Calculated properties

MoPtS3Se (Pm), sheet, 1 layer by r²SCAN+rVV10 → net spin moment 0.00 μB per atom
CoPdNi (P3m1), (11-20) surface, 6.6 Å film by GGA-PBE → net spin moment 0.99 μB per atom
CoCuFe2 (Pmmm), (110) surface plane, 8.3 Å thick film by GGA-PBE → net spin moment 1.74 μB per atom
CrF4Na (P2/m) by HSEsol → net spin moment 0.50 μB per atom
Ba2FeNiF8 (Cm) by GGA-PBE → net spin moment 0.50 μB per atom
Co2RhRu2 (R3m), (11-20) surface plane, 7.8 Å thick film by r²SCAN → net spin moment 0.94 μB per atom
MnTe2, (001) film, about 8 Å thick, with Sn for the outermost Mn by DFT-LDA → net spin moment 0.33 μB per atom
Bi2MnS2Te2 (R3m), 2D slab, 2 monolayers by rev-vdW-DF2 → net spin moment 0.71 μB per atom
Ba2CaO6Os (Fm-3m) by GGA-PBE → net spin moment 0.20 μB per atom
As2Co2La (I4/mmm) by GGA-PBE → net spin moment 0.33 μB per atom [experiment: net moment = 0.176 μB/atom (with 1.98 Co atoms per formula unit, at 10 K, from the magnetisation in a field, on a polycrystal)]
Li2MnO2 (P-3m1) by PW91 → net spin moment 1.00 μB per atom
Co9IrRh2 (P-62m) by revPBE → net spin moment 1.43 μB per atom
ClInMnP (R3m), 2D slab, 1L by rev-vdW-DF2 → net spin moment 0.69 μB per atom
Co (Fm-3m) by GGA-PBEsol → net spin moment 1.62 μB per atom [experiment: saturation moment per atom = 1.753 μB (fcc, 0 K)]
MnZn (Pm-3m), (110) surface plane, 4.2 Å thick film by GGA-PBEsol → net spin moment 1.56 μB per atom
Ni2Pd (P-3m1), (10-10) surface plane, 4.6 Å thick film by r²SCAN → net spin moment 0.71 μB per atom
MnSe2Zn (P-3m1) by GGA-PBEsol → net spin moment 1.20 μB per atom
CdMnTe2 (P-3m1), (11-20) surface plane, 6.4 Å thick film by GGA-PBE → net spin moment 1.21 μB per atom
B2NiTa, (001) thin film, ≈8 Å thick, Ni → Fe substitution at the outermost Ni sites by GGA-PBEsol → net spin moment 0.15 μB per atom
MnFeCo2 (Imm2), (010) surface, 8.0 Å film by GGA-PBEsol → net spin moment 2.32 μB per atom
MnNbAs2 (P-3m1), (10-10) surface, 12.4 Å film by GGA-PBEsol → net spin moment 0.83 μB per atom
Heusler InMnNi2, (110) surface plane, 8.6 Å thick film by GGA-PBE → net spin moment 1.13 μB per atom
NiO (Fm-3m), (001) surface, 6.1 Å film by GGA-PBEsol (remark: not the ground state; doubtful) → net spin moment 0.49 μB per atom
RuCoNiAl (F-43m), (110) surface, 4.1 Å film by GGA-PBEsol → net spin moment 0.70 μB per atom